First-principles data

When trigonal Fr₂KI₃ (P3̄m1, trigonal) (P3m1-ordered, unlike-pair fraction 17%) is calculated with GGA-PBEsol, the energy difference ΔE with respect to the P3̄m1 arrangement having 33% dissimilar-atom pairs is 0.037 meV atom⁻¹. When triclinic V₂AgO₆ (P1̄, triclinic) is calculated with PBEsol+U, the net magnetic moment μ is 0.1 μ_B/atom. When rhombohedral Ti₃NiS₆ (R3̄, rhombohedral) (uniaxial [11̄00] strain of +1.5%) is calculated with GGA-PBEsol, the cell volume per atom is 16 Å^3/atom. Experiment gives unstrained Ti3NiS6 (R-3) a volume of 16.95 Å³/atom (diffraction). When monoclinic As₂SSe₂ (C2/m, monoclinic) (P = 0.5 GPa) is calculated with vdW-DF-cx, the me* is 0.12 m0. We ran r²SCAN on IrIn2 (Fddd) (+3% biaxial strain in the (001) plane) and found that its cell volume per atom is 21 Å^3/atom. When orthorhombic Co₅Ge₃ (Cmmm, orthorhombic) is calculated with r²SCAN, the DOS near EF (about ±0.2 eV) is 0.627 states/eV per atom, the spin polarization P close to the Fermi level is -15.80 % and the maximum local spin moment is 1.344 μ_B. When a sheet of Ge2Bi2Se5 (+0.5% biaxial strain in its plane) is calculated with LDA, the electron affinity is 5.2 eV. When rhombohedral Ti₂Co₃Rh₃ (R3̄m, rhombohedral) is calculated with r²SCAN, the DOS near EF (about ±0.2 eV) is 0.983 states/eV per atom. We ran GGA-PBEsol on tetragonal CaRu₂BPb₂ (P4/mmm, tetragonal) (at the lattice parameters of CaRu₂BGe₂) and found that its DOS near EF (about ±0.2 eV) is 0.394 states/eV per atom. We ran LDA on tetragonal NaLiHgTe₂ (I4̄m2, tetragonal) and found that its cell volume per atom is 27 Å^3/atom. When monoclinic Na₂AgTl₃S₆ (C2/m, monoclinic) (biaxially strained by +1.5% in the (001) plane) is calculated with sX-LDA, the calculated bandgap energy is 0.7 eV. When triclinic C₆H₁₆B₂Cl₄N₂ (P1̄, triclinic) (biaxially strained by +3% in the (001) plane) is calculated with HSE06+D3, the calculated bandgap energy is 7.4 eV. We ran SCAN on monoclinic TlZn₂I₅ (C2, monoclinic) and found that its calculated min. direct gap is 3.427 eV. We ran LDA on HgPbS (P3m1) and found that its median photon energy hν for optical transitions is 2.566 eV. We ran PET-MAD-S 1.6 (machine-learned potential) on cubic Mg₄Hf₄Cu₃AgCd₄ (P4̄3m, cubic) and found that its cell volume per atom is 18 Å^3/atom. When tetragonal VRh₆In (P4/mmm, tetragonal) is calculated with r²SCAN, the cell volume per atom is 14 Å^3/atom. We ran r²SCAN on rhombohedral In₃Ga₂P₂Bi₃ (R3m, rhombohedral) and found that its volumetric mass density is 6.348 g/cm³, its average distance from each atom to its closest neighbor is 2.657 Å, its unit-cell parameter a is 4.403 Å, its lattice constant c is 54.83 Å and its mean distance between the bismuth site and the 4 closest atoms is 2.796 Å. When tetragonal Ti₃NbCo₂ (P4/mmm, tetragonal) is calculated with r2SCAN-L, the DOS near EF (about ±0.2 eV) is 1.022 states/eV per atom. When BaIrSnO6 (P312) is calculated with GGA-PBEsol, the DOS near EF (about ±0.2 eV) is 0.430 states/eV per atom, the spin polarization P close to the Fermi level is 46.29 % and the maximum local spin moment is 1.332 μ_B. We ran PET-OMAD-S (machine-learned potential) on tetragonal CsKNa₂Hg₄P₄ (I4mm, tetragonal) and found that its E_f is -0.1 eV/atom. We ran r²SCAN on monoclinic ScBiSb₂S₃Te₃ (Pm, monoclinic) and found that its reflectivity R(λ = 589 nm) is 51.49 %, its refractive index n (λ = 589 nm) is 5.029, its k (589 nm) is 2.263, its refractive index n (λ = 193 nm) is 0.987 and its k (193 nm) is 1.665. When orthorhombic MgCo₂O₃ (Cmmm, orthorhombic) is calculated with r²SCAN (remark: doubtful: it includes the strain energy of another functional's geometry), the E_f is -1.4 eV/atom. When orthorhombic HfZrNi₂Au (Cmmm, orthorhombic) (biaxially strained by +1% in the (001) plane) is calculated with LDA (remark: doubtful), the DOS near EF (about ±0.2 eV) is 0.607 states/eV per atom. We ran GGA-PBEsol on orthorhombic Na₃PuO₄ (Fmmm, orthorhombic) (biaxially strained by +1.2% in the (001) plane) and found that its unit-cell parameter a is 6.677 Å, its length of lattice vector b is 9.714 Å, its lattice constant c is 13.08 Å, its volumetric mass density is 5.905 g/cm³, its average distance from each atom to its closest neighbor is 2.199 Å and its d_min(Na–first shell) is 2.360 Å. In experiments on Na3PuO4 (Fmmm), a = 6.651 Å (295 K, powder XRD, on the paper's own axes). We ran rVV10 on cubic Ir₃Ge (Pm3̄m, cubic) and found that its E_f is 0.1 eV/atom. When tetragonal V₅CrFe₄ (P4/mmm, tetragonal) is calculated with r²SCAN (remark: doubtful), the cell volume per atom is 13 Å^3/atom. We ran PET-OMat-S (machine-learned potential) on RbRuF6 (R-3m) and found that its Hill shear modulus is 4.83 GPa, its aggregate Young's modulus Y (VRH) is 13.03 GPa, its elastic stiffness coefficient c11 is 24.86 GPa, its elastic stiffness coefficient c12 is 13.22 GPa, its elastic stiffness coefficient c13 is 6.65 GPa and its elastic stiffness coefficient c33 is 26.57 GPa. We ran GGA-PBEsol on rock-salt TaC (Fm-3m) (+1.6% biaxial strain in the (001) plane, other dimensions held) and found that its DOS near EF (about ±0.2 eV) is 0.316 states/eV per atom, its mean Fermi velocity ⟨vF⟩ is 9.512 10⁵ m/s, its energy difference ΔE with respect to the unstrained lattice is 15.23 meV atom⁻¹ and its average in-plane stress (tensile positive) is 13.44 GPa. When orthorhombic MgAsP (C222, orthorhombic) (sheared by +2.25% between the [001] and [010] axes) is calculated with vdW-DF-cx, the energy difference ΔE with respect to the unstrained lattice is 0.977 meV atom⁻¹ and the shear stress is 0.582 GPa. When CsAlSe2 (Immm) (at 8 GPa) is calculated with HSE06, the cell volume per atom is 26 Å^3/atom. When rhombohedral ordered AlAs₀.₈₇₅Sb₀.₁₂₅ (R3, rhombohedral) is calculated with GGA-PBEsol, the Hill shear modulus is 40.37 GPa, the aggregate Young's modulus Y (VRH) is 101.3 GPa, the elastic stiffness coefficient c11 is 121.4 GPa, the elastic stiffness coefficient c12 is 40.39 GPa and the elastic stiffness coefficient c13 is 41.86 GPa. We ran N12 on Ni5In3 (Cmmm) (+1.6% biaxial strain in the (010) plane) and found that its DOS near EF (about ±0.2 eV) is 0.572 states/eV per atom.